DFT results

According to HSE06 hybrid DFT, AsCd4P2Rb (space group P4/mmm) (on the lattice of RbMg4P2As) has a mean nearest-neighbor separation of 2.777 Å and an average Cd-site bond length (4 nearest neighbors) of 2.724 Å.
According to r2SCAN meta-GGA, B5N4Sb (space group I-4m2) has a mean atomic volume of 8.2 Å3/atom.
According to r2SCAN meta-GGA, ordered Ge0.25Si0.75 (space group P2/m) (-1% biaxial strain in the (010) plane) has a minimum optical phonon frequency ω_min at the Γ point (imaginary modes negative) of 81.84 cm-1.
Experimentally, ZnSe (P63mc) has a band gap of 2.87 eV (at 15 K, by transmission spectroscopy, on a single crystal). At the DFT (PBEsol) level, wurtzite ZnSe (space group P63mc) shows a calculated lowest direct bandgap of 1.276 eV.
According to r2SCAN meta-GGA, ordered In0.8Al0.2P0.8As0.2 (space group Imm2) has a crystallographic density Dx of 4.531 g/cm³, a mean nearest-neighbor separation of 2.517 Å, a lattice parameter a of 4.139 Å, a lattice parameter b of 4.139 Å, a c-axis length of 29.31 Å and an average As-site bond length (4 nearest neighbors) of 2.609 Å.
At the DFT (PBEsol) level, SrHSI (space group P63mc) (on the lattice of SrHSBr) (remark: doubtful: it relaxed to a cell whose proportions differ from the given one's by over 8%) shows a minimum optical phonon frequency ω_min at the Γ point (imaginary modes negative) of 43.52 cm-1.
According to PBEsol+SOC, intermetallic ZrAgCu (space group I4mm) has a D(E) averaged from about 0.2 eV below to about 0.2 eV above EF of 0.549 states/eV per atom.
At the HSE06 hybrid DFT level, ordered Na0.5Li0.5ScSe2 (space group I-4) shows a calculated electronic band gap of 3.39 eV.
At the DFT (PBEsol) level, Ag2InAlS2Se2 (space group P1) (remark: without LO-TO splitting) shows a highest optical phonon frequency at Γ of 415 cm-1.
At the PET-MAD-S 1.6 (machine-learned potential) level, ordered Cd0.2Mg0.8S0.4Se0.6 (space group Imm2) shows a formation enthalpy of -1.40 eV/atom.
According to r2SCAN meta-GGA, intermetallic Nb3Mo5 (space group C2) has a D(E) averaged from about 0.2 eV below to about 0.2 eV above EF of 0.502 states/eV per atom.
According to r2SCAN meta-GGA, the radium barium oxide Ra3BaO4 (space group Cmmm) (on the lattice of Ra3SrO4) (remark: without LO-TO splitting) has a highest optical phonon frequency at Γ of 401 cm-1.